Task: estimate the r2SCAN + spin-orbit coupling result for C12H20N12Na2NiO18 [P-1].
Answer: valence-band spin splitting 0.00 meV, valence-band spin-splitting coefficient α 0.00 eV Å, energy separation of the spin-split conduction bands 0.00 meV and linear spin-splitting coefficient of the conduction band 0.00 eV Å

Task: estimate the r2SCAN+rVV10 result for Cs2BaIn2I6 [C2/m].
Answer: nearest-neighbour In–I distance 3.08 angstrom, nearest-neighbour Ba–I distance 3.39 angstrom and nearest-neighbour Cs–I distance 3.83 angstrom

Task: estimate the DFT (r2SCAN) result for Gd2Pd3PtSn2 [P3m1].
Answer: V/N 20.5 Å³/atom

Task: estimate the r2SCAN+rVV10 result for FrUZrTe5 [Pmma].
Answer: average Bader volume of Fr 41.8 Å^3, average Bader volume of U 22.3 Å^3, average Bader volume of Zr 14.8 Å^3 and average Bader volume of Te 40.9 Å^3

Q: What does r2SCAN+rVV10 give for Ba2SrCaS4 [P2/m]?
A: The 11 component of the elastic stiffness tensor in Voigt notation is 88.7 GPa, the 12 component of the elastic stiffness tensor in Voigt notation is 28.0 GPa, the 13 component of the elastic stiffness tensor in Voigt notation is 36.1 GPa, the 22 component of the elastic stiffness tensor in Voigt notation is 88.4 GPa, the 23 component of the elastic stiffness tensor in Voigt notation is 36.3 GPa and the 33 component of the elastic stiffness tensor in Voigt notation is 86.1 GPa.

In experiments on Sr2SiS4 (P21/m), the optical gap is 4.35 eV (roughly, the onset of absorption, at an unstated temperature, by diffuse reflectance, on a powder) and the band gap is 4.35 eV (monoclinic P21/m, powder, diffuse reflectance).
Q: What does GW (G₀W₀@r2SCAN) give for Sr2SiS4 [P21/m]?
A: The calculated minimum direct band gap is 5.08 eV, the Z(VBM) is 0.78, the Z factor at the conduction band edge is 0.82, the calculated Eg^SOC is 4.88 eV and the calculated minimum direct band gap with spin-orbit coupling is 5.08 eV.

Q: What does r2SCAN shifted to the HSE06 gap give for ilmenite-type magnesium metastannate?
A: The ordinary refractive index at 589 nm is 1.89 and the RI at 589 nm (along c) is 1.85.

Task: estimate the DFT (r2SCAN) result for V2CrNi9 [P4/mmm].
Answer: real part of the relative permittivity at 633 nm -2.3 and imaginary dielectric function ε2(633 nm) 43

Q: What does DFT (r2SCAN) give for HfRh6Ga5 [Cmmm]?
A: The hafnium electric field gradient (Vzz) is 1.15 ×10²¹ V/m², the EFG asymmetry parameter η at the Hf site is 0.41, the absolute value of the nuclear quadrupole coupling constant of hafnium is 93.9 MHz and the highest NQR transition frequency for Hf is 19.8 MHz.

Q: What does DFT (r2SCAN) give for RbSc3O5 [Pnma]?
A: The electron m* (∥ b) is 0.95 mₑ, the a-axis electron effective mass is 20 mₑ and the effective electron mass in the c direction is 31 mₑ.

Task: estimate the r2SCAN+rVV10 result for Hg2SnSiAs4 [I-4].
Answer: colour parameter L* 70, redness (a*) 4, CIELAB b* (+ yellow, − blue) -1 and chroma (C*ab) 4

Q: What does r2SCAN+rVV10 give for C10H8N4I4 [P-1]?
A: The number of electrons in occupied 5p states per I atom is 5.0 and the mean energy of the filled iodine 5p states measured from the valence band edge is -1.34 eV.

Q: What does r2SCAN+U give for babingtonite (Ca2Fe2Si5O14(OH))?
A: The number of electrons in occupied 2p states per O atom is 5.2 and the mean energy of the filled oxygen 2p states measured from the valence band edge is -4.83 eV.

Task: estimate the DFT (r2SCAN) result for PtCu6Zn [P4/mmm].
Answer: 11 component of the elastic stiffness tensor in Voigt notation 279 GPa, 12 component of the elastic stiffness tensor in Voigt notation 89.1 GPa, 13 component of the elastic stiffness tensor in Voigt notation 145 GPa, 33 component of the elastic stiffness tensor in Voigt notation 210 GPa, 44 component of the elastic stiffness tensor in Voigt notation 84.7 GPa and 66 component of the elastic stiffness tensor in Voigt notation 25.1 GPa

Task: estimate the DFT (r2SCAN) result for KZnGaF6 [Imma].
Answer: nearest-neighbour Ga–F distance 1.87 angstrom, nearest-neighbour Zn–F distance 1.96 angstrom and nearest-neighbour K–F distance 2.73 angstrom

Task: estimate the DFT (r2SCAN) result for LaNiP [P6_3/mmc].
Answer: compression modulus 113 GPa